* CeRuSn [C2/m], (001) surface, 9.6 Å film: r2SCAN+SOC (remark: doubtful: the average over energy may be far from the value at the Fermi level itself, and can even change the other way) density of states within about 0.2 eV of the Fermi level 0.853 states/eV per atom
* Sc3CuO [Cmcm], neutral O vacancy, 30-atom cell: HSE12 density of states within about 0.4 eV of the Fermi level 0.560 states/eV per atom
* hexagonal Ba2 Ga5 In1 Sr3 [#187], neutral gallium vacancy (V_Ga) (3-fold site), 33 atoms/cell: GGA-PBEsol density of states within about 0.4 eV of the Fermi level 0.585 states/eV per atom
* tetragonal Cr1 Ge1 O4 [#109], (100)-oriented surface, 9.3 Å thick: HSE (remark: doubtful) electron affinity 6.42 eV
* rhombohedral Al4 Ga3 P7 [#146]: LDA calculated widest gap near the Fermi level 1.494 eV, calculated gap between filled and empty levels 1.494 eV
* CuGe3As4 [Pmn21], P substituting for As (site 1 of 3), 1 in 16: GGA-PBEsol density of states within about 0.4 eV of the Fermi level 0.282 states/eV per atom
* orthorhombic O2 Sr1 Zn1 [#33], (010)-oriented surface, 10.8 Å thick: HSE calculated smallest direct gap 3.490 eV [experiment: O2 Sr1 Zn1 (Pnma): band gap = 3.95 eV (nanostructure, optical absorption edge)]
* tetragonal Al2 Ba1 Ge2 [#139], (100)-oriented surface, 6.4 Å thick: HSE (remark: doubtful) density of states within about 0.2 eV of the Fermi level 0.307 states/eV per atom
* MnGeSe4 [P2/m], sheet, 1 layer: PBEsol+DMFT largest lasting moment of a d shell in the paramagnet 2.980 μB, largest instantaneous moment of a d shell 3.247 μB
* tetragonal SrTiO3, nitrogen on the oxygen site (N_O) (6-fold site), 1 out of 24: vdW-DF-cx net spin moment of the cell 1 μB, largest spin moment on one atom 0.479 μB
* La13Zn2 [P-1], neutral La vacancy (site 1 of 7), 30-atom cell: HSE density of states within about 0.4 eV of the Fermi level 1.081 states/eV per atom
* trigonal ordered Hf0.25Ti0.75As0.5P0.5 [#156]: PET-MAD-S 1.6 (machine-learned potential) elastic constant C44 121.6 GPa, Poisson's ratio (Hill average) 0.226, longitudinal speed of sound in a polycrystal 6.005 km/s, transverse speed of sound in a polycrystal 3.574 km/s, elastic Debye temperature 459.6 K